Hf5S2Se6Te2 (space group P3m1), -1.2% biaxial strain in the (0001) plane; rev-vdW-DF2; volume 24.8 Å^3/atom
C14H8S6 (space group P21/c), at 3 GPa; rVV10; volume 11.2 Å^3/atom; vs experiment: C14H8S6 (P21/c) at ambient pressure: volume = 13.42 Å³/atom (298 K, diffraction)
ZrTiS4 (space group P2/m), -3% biaxial strain in the (100) plane; HSE06+D3; volume 20.2 Å^3/atom
Be8ZrTa3 (space group Fmmm); r2SCAN; volume 11.9 Å^3/atom
Au4Br8CdHg (space group Amm2, orthorhombic); optB88-vdW (remark: doubtful: it relaxed to a cell whose proportions differ from the given one's by over 8%); volume 29.7 Å^3/atom
AgS2Te (space group Pmn21, orthorhombic), at 1 GPa; PBEsol; volume 22.4 Å^3/atom
PbS5SeZn5 (space group P3m1, trigonal); PBEsol; volume 21.7 Å^3/atom
FeMn3Ni3 (space group R3m), -1.6% uniaxial strain along [0001]; MEAM (force field); volume 11.6 Å^3/atom
Cd3SeTe4Zn2 (space group Cm, monoclinic), at 3 GPa; HSE06; volume 29.5 Å^3/atom
wurtzite-stannite Cu2HgGeS4 (space group Pmn21); HSE06; volume 20.2 Å^3/atom; vs experiment: Cu2HgGeS4 (I-42m): volume = 19.84 Å³/atom (diffraction)
As3Be2PSi2 (space group C2, monoclinic); r2SCAN; volume 18.4 Å^3/atom
InCuTiCl6 (space group P312), -1.5% biaxial strain in the (0001) plane; HSE06; volume 27.3 Å^3/atom
AgAuPd2Pt7 (space group Cm, monoclinic), +0.5% isotropic strain within the (010) plane; PBEsol; volume 15.2 Å^3/atom
HfMoO5 (space group Amm2, orthorhombic), at 2 GPa; r2SCAN; volume 13.8 Å^3/atom
AlAu2Zr (space group Fm-3m, cubic); TM; volume 17.8 Å^3/atom
Co3NiSi8 (space group Cmmm, orthorhombic); PET-OMAD-S (machine-learned potential); volume 12.6 Å^3/atom